Simulation summary

Hf2ZrS6 [P-3m1], +1.5% uniaxial strain along [1-100]
functional: GW (G0W0 from PBEsol)
theoretical band gap E$_g$: 1.6 eV

cubic molybdenum zinc nitride Mo$_3$ZnN [Pm-3m, cubic]
functional: PBE
volume: 14 Å^3/atom

zinc-blende gallium mononitride [F-43m, cubic]
functional: optB88-vdW
heat of formation: -0.8 eV atom⁻¹
measured: GaN (P63mc): formation enthalpy -130 kJ/mol (a quantity whose measured values have been debated)

Sr3Ru2SnO9 [P4/mmm], -1% biaxial strain in the (110) plane
functional: PBE
perpendicular strain ε$_⊥$ along the (110) normal: 0.764 %

trigonal Pt2 S1 Se3 [P3m1, trigonal], -1.2% strain applied along the [11-20] axis
functional: PBE+D3(BJ)
volume: 19 Å^3/atom

orthorhombic intermetallic WAl [Cmmm, orthorhombic]
functional: PBEsol
isotropic aggregate V$_S$: 2.691 km s⁻¹
θ$_D$^el: 363.3 K

orthorhombic yttrium monoaluminate [Imma, orthorhombic], +0.75% strain applied along the [001] axis
functional: PBEsol
min. optical phonon freq. at Γ (imag. as negative): 113.3 cm⁻¹
orientationally averaged electronic relative permittivity ε$_r$,∞: 4.265
n$_{avg}$ (long-wavelength limit, mean over directions): 2.065
measured: unstrained YAlO3 (Pnma): refractive index 1.95 (298 K, Ce-activated); unstrained YAlO3 (orthorhombic distorted perovskite (Pbnm), Pnma): electronic permittivity 3.677 (single crystal, along a, 300 K, spectroscopic ellipsometry)

NiSi2 [Fm-3m], -1.6% biaxial strain in the (110) plane
functional: LDA
theoretical density: 5.062 g/cc
average nearest-neighbor distance: 2.291 Å
shortest center-to-vertex distance in the Si coordination polyhedron: 2.291 Å
maximum first-shell bond length around silicon: 2.319 Å
measured: unstrained NiSi2 (cubic, Fm-3m): density 4.83 g/cm³ (298 K)

orthorhombic hafnium zirconium sulfide HfZr$_3$S$_8$ [Pmmm, orthorhombic]
functional: PBEsol
heat of formation: -1.3 eV atom⁻¹

monoclinic zirconium molybdenum oxide ZrMoO$_5$ [Pm, monoclinic], -0.5% (010) biaxial strain
functional: revPBE
directional harmonic mean hole mass ⟨1/m$_h$*⟩⁻¹: 1.941 m_0
E$_{strained}$ − E$_{unstrained}$: 0.624 meV per atom
mean in-plane stress σ$_∥$ (positive = tensile): -1.414 GPa

rock-salt vanadium(III) nitride, lattice fixed to that of VO
functional: PBEsol
B$_0$: 291 GPa
measured: VN (B1, Fm-3m): bulk modulus 268 GPa (film on MgO substrate)

hexagonal C1 Ge1 Si2 [P6$_3$mc, hexagonal]
functional: PBE+D3(BJ)
volume: 15 Å^3/atom

CaAl2Si2-type BaCd$_2$As$_2$ [P-3m1, trigonal]
functional: HSE06@PBE
theoretical band gap E$_g$: 0.9 eV
measured: band gap 0.4 eV (CaAl2Si2-type trigonal, ceramic, four-probe electrical resistivity versus temperature)

orthorhombic hafnium zirconium tin oxide Hf$_2$ZrSnO$_8$ [Cmmm, orthorhombic], pressure: 6 GPa
functional: WC
theoretical band gap E$_g$: 2.7 eV

BaNi2P2 [I4/mmm], +1% biaxial strain in the (001) plane
functional: PET-OMat-S (machine-learned potential)
E$_{strained}$ − E$_{unstrained}$: 1.104 meV per atom
mean in-plane stress σ$_∥$ (positive = tensile): 0.959 GPa

Al3N2As [P3m1]
functional: PBE
theoretical density: 3.656 g/cc
average nearest-neighbor distance: 1.997 Å
lattice parameter along the a axis: 3.321 Å
c: 8.746 Å
mean bond length between the N site and its 4 nearest neighbours: 1.971 Å

trigonal C4 Si3 Ta1 [P3m1, trigonal]
functional: PET-MAD-S 1.6 (machine-learned potential)
G$_{VRH}$: 139.7 GPa
E$_{Hill}$: 342.3 GPa
single-crystal elastic constant C11: 419.9 GPa
single-crystal elastic constant C12: 92.36 GPa
single-crystal elastic constant C13: 92.31 GPa
single-crystal elastic constant C33: 480.5 GPa

orthorhombic Ge3 Hf1 O8 [Immm, orthorhombic]
functional: PBE
min. optical phonon freq. at Γ (imag. as negative): 52.16 cm⁻¹

rhombohedral I2 Na1 O8 Rb1 [R-3m, rhombohedral]
functional: PBEsol
min. optical phonon freq. at Γ (imag. as negative): 33.87 cm⁻¹
orientationally averaged electronic relative permittivity ε$_r$,∞: 2.780
n$_{avg}$ (long-wavelength limit, mean over directions): 1.667
optical anisotropy Δn (n$_e$ − n$_o$): -0.054

monoclinic Mo2 S1 Se2 Te1 [P2$_1$/m, monoclinic], -1.2% (001) biaxial strain
functional: PET-OMAD-S+D3(BJ) (machine-learned potential)
volume: 19 Å^3/atom

Ba2LaNbO6 [C2/m]
functional: SevenNet-0+D3(BJ) (machine-learned potential)
B$_0$: 120 GPa

PdAuSn2 [P-3m1]
functional: PBE
theoretical density: 10.19 g/cc
average nearest-neighbor distance: 2.796 Å
lattice parameter along the a axis: 4.235 Å
c: 5.675 Å
mean bond length between the Pd site and its 8 nearest neighbours: 2.796 Å

hexagonal yttrium lanthanum chloride YLaCl$_6$ [P-6, hexagonal], +2% (0001) biaxial strain
functional: r2SCAN
E$_{strained}$ − E$_{unstrained}$: 1.560 meV per atom
mean in-plane stress σ$_∥$ (positive = tensile): 0.606 GPa

orthorhombic Al1 Na1 S1 Te1 [Pmm2, orthorhombic]
functional: r2SCAN
remark: doubtful
directional harmonic mean hole mass ⟨1/m$_h$*⟩⁻¹: 0.564 m_0